DFT results

Compound; Space group; System; Functional; Remark; Heat of formation [eV/atom]; experiment
orthorhombic K4AgAu3C8; Fmmm, orthorhombic; -; r²SCAN; -; 0.15; -
Ti4VBi2; I4/mcm; -; HSE06; doubtful: it includes the strain energy of another functional's geometry; -0.24; -
chalcopyrite cadmium silicon arsenide; I-42d, tetragonal; -; HSE06; -; -0.21; formation enthalpy = -0.193 eV/atom
tetragonal Au5Zn4Ge; P4/mmm, tetragonal; -; optPBE-vdW; doubtful: it includes the strain energy of another functional's geometry; -0.09; -
trigonal YCr2O6; P-31m, trigonal; -; PBEsol; -; -2.38; -
TaMo3Se8; Pmm2; -; r2SCAN+D3(BJ); -; -0.79; -
Y10FeNiTe8; P4/m; -; LDA; doubtful: it includes the strain energy of another functional's geometry; -1.12; -
SnGe2S3; P21/m; -; PBEsol; -; -0.33; -
triclinic Au2Cu13; P-1, triclinic; -; PBEsol; -; 0.00; -
monoclinic Hf3Zr2S2Se8; Cm, monoclinic; free-standing 2D crystal, 1 ML; MACE-MPA-0+D3(BJ) (machine-learned potential); -; -1.32; -
orthorhombic NiIn2; Fddd, orthorhombic; -; r²SCAN; -; -0.16; -
monoclinic PtCd3Ag; Cm, monoclinic; -; RPA@r2SCAN; -; -0.21; -
tetragonal AlSnS2; I4/mcm, tetragonal; -; HSE06; doubtful: it includes the strain energy of another functional's geometry; -0.76; -
tetragonal BaAu2ZnIn; I-4m2, tetragonal; -; vdW-DF-cx; doubtful: it includes the strain energy of another functional's geometry; -0.48; -
Cs2LiAgBrCl3; Pmm2; -; MACE-MPA-0 (machine-learned potential); -; -1.63; -
HfMoSb4; Cm; -; vdW-DF3-opt1; doubtful: it includes the strain energy of another functional's geometry; -0.22; -
W3Au; Fm-3m; -; PBEsol; -; 0.55; -
CaPdCd; Pnma; -; PBEsol; -; -0.58; -
Y6Al2O; Fm-3m; -; HSE06; doubtful: it includes the strain energy of another functional's geometry; -0.85; -
β-magnesium molybdate; -; -; PBEsol; -; -2.38; formation enthalpy = -2.384 eV/atom (298 K)
monoclinic rubidium metaphosphate; P21/c, monoclinic; -; HSE06; -; -2.35; formation enthalpy = -1237 kJ/mol (298.15 K, National Bureau of Standards evaluation of decomposition pressures)
hexagonal Ta6FeAl2; P-62m, hexagonal; -; r²SCAN; -; -0.15; -
cubic Y4Po3Te; Pm-3m, cubic; -; HSE06; -; -1.23; -
tetragonal SrPd2InSn; P4/nmm, tetragonal; -; SevenNet-l3i5 (machine-learned potential); -; -0.69; -
rammelsbergite (nickel diarsenide); -; -; PBEsol; -; -0.28; -
In2GaAsSb2; I-4m2; -; r2SCAN+D3(BJ); doubtful: it includes the strain energy of another functional's geometry; -0.24; -
orthorhombic CaAuIn; Pnma, orthorhombic; -; PET-OMAD-S (machine-learned potential); -; -0.69; -
monoclinic BaPtAuBiSb; P21/m, monoclinic; -; PBEsol; -; -0.70; -
Ti4Rh8NiPd3; I4/mmm; -; PBEsol; -; -0.61; -
chalcopyrite GaAlAs2; I-42d, tetragonal; -; PBEsol; -; -0.37; -
tetragonal Fe2Co5Ni2Si; P4/mmm, tetragonal; -; PBEsol; -; -0.10; -
trigonal SrSnTeO6; P312, trigonal; -; SCAN; doubtful: it includes the strain energy of another functional's geometry; -2.03; -